Crystal & Space group & Case & Method & Result & lab value \\
\hline
CdPd$_2$F$_6$ & No. 14 & - & DFT (r2SCAN) & density 5.61 g cm⁻³; formation energy ΔE$_{cp}$ relative to the most competing phases 20 meV atom⁻¹; energy of cohesion 3.37 eV/atom & - \\
Hf$_2$PTe$_2$ & No. 164 & - & r2SCAN+rVV10 & density 8.55 g cm⁻³; formation energy ΔE$_{cp}$ relative to the most competing phases -3 meV atom⁻¹; energy of cohesion 5.56 eV/atom; total DOS at the Fermi energy 0.28 per eV per atom & - \\
LuMg$_3$ & No. 166 & - & DFT (r2SCAN) & atomic volume 24.1 Å3/atom & - \\
Na$_2$Co$_3$I$_8$ & No. 166 & - & r2SCAN+U & maximum on-site magnetic moment 2.65 μ_B; spontaneous magnetization 0.00 T; energy of the lowest non-ferromagnetic order relative to the ferromagnetic state -1 meV per magnetic atom & - \\
delafossite copper gallium oxide & - & spin-paired calculation & DFT (r2SCAN) & formation energy -1.51 eV/atom & - \\
LiGaSi2O6 & Cc & - & DFT (r2SCAN) & atomic volume 18.2 Å3/atom & LiGaSi2O6 (P21/c): volume 10.05 Å³/atom (200 K, diffraction) \\
Ba(PF6)2 & Pa-3 & - & r2SCAN+rVV10 & density 3.45 g cm⁻³; formation energy ΔE$_{cp}$ relative to the most competing phases -35 meV atom⁻¹; energy of cohesion 4.53 eV/atom & - \\
KNi$_2$Te$_2$ & No. 139 & - & DFT (r2SCAN) & compression modulus 37 GPa & - \\
spinel CoFe2O4 & Fd-3m & element: Fe & PBEsol+U+V & mean linear-response U 5.72 eV; mean linear-response V (metal–ligand) 0.86 eV; d-state share of the valence band edge calculated with PBEsol+U+V 20 % & - \\
B2 HfCo & Pm-3m & no spin & DFT (r2SCAN) & density 12.86 g cm⁻³; energy of cohesion 5.77 eV/atom; total DOS at the Fermi energy 1.11 per eV per atom & - \\
lanthanum pentaphosphide & No. 11 & - & DFT (r2SCAN) & density 3.67 g cm⁻³; formation energy ΔE$_{cp}$ relative to the most competing phases -14 meV atom⁻¹; energy of cohesion 4.17 eV/atom & - \\
Na2CuTaSe4 & P-42m & - & hybrid DFT (HSE06) & calculated VBM–CBM gap 2.93 eV & - \\